DFT results

1. KIO3 in P212121: HSE06 computed bandgap 4.31 eV; vs experiment: KIO3 (P1): optical gap = 4.02 eV (single crystal, 298 K, optical absorption edge)
2. RbScBrCl2 in Cmcm: PBE largest local moment 0.11 Bohr magnetons, saturation magnetization 0.01 T, magnitude of the spin polarization at the Fermi level 56 %, energy gain of the FM state over the most stable alternative spin configuration 2 meV per magnetic atom
3. Sn3SeS2 in P21/c: r²SCAN ε_inf 11.82, lowest optical phonon frequency ω_opt(Γ) 36 cm-1, maximum zone-center phonon frequency with LO-TO splitting 278 cm-1
4. NaGe2N3 in Cmc21: r²SCAN+rVV10 with independent particles and HSE06's gap, at 589 nm Δn at 589 nm (for hν < direct Eg) 0.055, index of refraction at λ = 589 nm (if hν is below the direct bandgap) 2.14
5. NaZrO(PO4) in C2/c: GW (G0W0 from r²SCAN) computed bandgap 6.93 eV
6. Sc5N4S in R-3m: r²SCAN intrinsic resistivity at 300 K 27.2 μΩ-cm
7. KZnP in P63/mmc: HSE06 V/N 24.7 A^3/atom; vs experiment: volume = 24.48 Å³/atom (diffraction)
8. LiPbTb3Te3 in Pm-3m, temperature: 300, doping: 20: r²SCAN (remark: 4f levels left out) n-type Fermi surface complexity factor Nv*K* at 10²⁰ cm⁻³ and 300 K 3.5, Nv*K* for holes (p = 10²⁰ cm⁻³, T = 300 K) 3.1
9. chalcopyrite CuGaSe2 in I-42d, temperature: 300: r²SCAN lattice thermal conductivity along the most conductive direction at 300 K (BTE, r2SCAN) 8.73 W m⁻¹ K⁻¹, lattice contribution to the thermal conductivity at 300 K (directional average, single isotope per element, r2SCAN + BTE) 8.40 W m⁻¹ K⁻¹, relative weight of four-phonon processes in the scattering of heat-conducting phonons at 300 K (r2SCAN Boltzmann transport) 15 %, r2SCAN BTE mean free path Λ50 at 50% thermal conductivity accumulation at 300 K 290.7 nm
10. MgZr2CN2 in P-3m1: r²SCAN computed bandgap 0.00 eV
11. rutile TiO2 in P42/mnm: derived from a calculation of effective masses (r²SCAN on HSE06's structure, without spin-orbit coupling) n-type Fermi surface complexity factor Nv*K* 3.6
12. sodium platinum boride (NaPt3B) in P6/mmm: r²SCAN, for the best-conducting or the mean polarisation lowest plasmon excitation energy (polarization-averaged or polarized along the best-conducting direction) 16.75 eV
13. PbSbF5 in Imm2: r²SCAN+rVV10 V/N 16.0 A^3/atom
14. BiTaS2 in P-6m2: r²SCAN+rVV10 E_f -0.92 eV/atom
15. Hf3C2As in P63/mmc, wavelength: 633, thickness: 10: PBEsol lowest principal plasma energy 2.76 eV, intermediate-to-maximum principal plasma frequency ratio 1, optical reflectance for 633 nm light 60 %, plasmonic FOM (−Re ε/Im ε) at 633 nm 0.18, CIELAB lightness 76, red–green coordinate a* 5
16. K5NaC6O18 in P1, window: 700 1400: PBEsol frequency of the most intense Raman mode in the 700–1400 cm⁻¹ range 780 cm-1, differential Raman cross-section per unit volume of the most intense peak between 700 and 1400 cm⁻¹ 85.7 10⁻⁹ per cm and steradian, combined scattering efficiency of all Raman peaks from 700 to 1400 cm⁻¹ (longitudinal optical phonons omitted) 340.0 10⁻⁹ per cm and steradian, integrated intensity of the strongest Raman peak between 700 and 1400 cm⁻¹ relative to the whole spectrum 9 %, highest Γ-point phonon frequency without LO–TO splitting 1730 cm-1
17. lead titanium oxide (PbTiO3) in R-3c: r²SCAN+rVV10 V/N 12.1 A^3/atom; vs experiment: PbTiO3 (P4mm): volume = 12.62 Å³/atom (298 K, diffraction)
18. chromium niobium nitride (Cr2NbN3) in P-6m2: r²SCAN mass density 6.95 g/cm³, energy relative to competing phases 15 meV/atom, E_coh 5.63 eV/atom
19. (NH4)2NaGaF6 in Fm-3m: HSE06 computed bandgap 8.44 eV
20. strontium copper phosphide (SrCuP) in P63/mmc: r²SCAN+rVV10 computed bandgap 0.00 eV
21. CaTiOF4 in P21/c: r²SCAN E_f -3.85 eV/atom
22. scandium indium oxide (Sc3InO) in Pm-3m: PBEsol intrinsic resistivity at 300 K 26.3 μΩ-cm
23. Na2CuTaO4 in P2/c: r²SCAN V/N 12.6 A^3/atom
24. sodium beryllium nitride (NaBeN) in P-6m2: QSGW with the vertex bandgap Eg (QSGW + vertex) 3.43 eV, vertex-corrected QSGW direct band gap 3.44 eV